{"compound": "ordered W0.5Mo0.5", "space_group": "Cmmm, #65", "method": "DFT-r2SCAN", "volume [A^3/atom]": 15.8}
{"compound": "technetium iron silicide Tc3Fe2Si3", "space_group": "P63/mcm, #193", "system": "(0001) face", "method": "DFT-r2SCAN", "surface energy σ [J m⁻²]": 2.29}
{"compound": "ordered Mg0.5Hg0.25Cd0.25Se (101) surface", "space_group": "I-42m, #121", "method": "r2SCAN+rVV10", "surface energy σ [J m⁻²]": 0.64}
{"compound": "antiperovskite Sr3PbO", "method": "r2SCAN+rVV10", "shear modulus [GPa]": 41, "E-modulus [GPa]": 95}
{"compound": "iron germanide Fe13Ge2", "space_group": "P-1, #2", "system": "(010) face", "method": "DFT-r2SCAN", "work function Φ [eV]": 4.26}
{"compound": "Y3GaO6", "space_group": "Cmc21", "system": "(110) surface", "method": "band alignment in G0W0 (on r2SCAN's bands)", "E_vac − E_VBM at the G0W0 level [eV]": 6.89, "electron affinity χ at the G_0W_0 level [eV]": 0.86}
{"compound": "plutonium manganese germanide PuMnGe", "space_group": "Pmn21, #31", "method": "DFT-r2SCAN", "E_f [eV per atom]": -0.55}
{"compound": "hafnium telluride Hf5Te", "space_group": "C2/m, #12", "system": "(100) face", "method": "DFT-r2SCAN", "surface energy σ [J m⁻²]": 1.40}
{"compound": "AgCu2SbTe4 (112) surface", "space_group": "I-42m, #121", "method": "DFT-r2SCAN", "Ead of H using r²SCAN [eV]": -0.36, "Ead of Cl using r²SCAN [eV]": -0.33, "E_ads(H) − E_ads(Cl) (r2SCAN) [eV]": -0.03}
{"compound": "YZnPO", "space_group": "R-3m, #166", "method": "DD-RSH-CAM with spin-orbit coupling", "calculated band-gap energy [eV]": 2.26}
{"compound": "lanthanum tungsten nitride La2WN3", "space_group": "Immm, #71", "method": "DFT-r2SCAN", "volume [A^3/atom]": 15.9}
{"compound": "calcium gadolinium oxide CaGdO2", "space_group": "R-3m, #166", "system": "interstitial Co", "method": "DFT-r2SCAN", "change in the cell's net magnetic moment due to a single cobalt interstitial [Bohr magnetons]": 0.26}
{"compound": "palladium silver germanide Pd6Ag3Ge", "space_group": "P21/m, #11", "system": "(31-1) face", "method": "DFT-r2SCAN", "surface energy σ [J m⁻²]": 1.23}
{"compound": "ordered Sn0.75Ge0.25Te", "space_group": "R3m, #160", "method": "r2SCAN+rVV10, at 300 K with vibrations", "V(300 K) from r2SCAN with phonon contributions [A^3/atom]": 31.61}
{"compound": "bismuth scandium oxide BiScO3", "space_group": "R3c, #161", "method": "DFT-HSE06", "calculated direct gap Eg^dir [eV]": 4.49, "calculated fundamental gap including spin–orbit effects [eV]": 4.07, "volumetric mass density [g cm⁻³]": 7.19, "energy above the convex hull of competing phases [meV per atom]": 37}
{"compound": "nickel silicide NiSi2", "space_group": "Fm-3m, #225", "experimental value": "volume = 13.17 Å³/atom (diffraction)", "method": "DFT (LDA)", "volume [A^3/atom]": 12.8}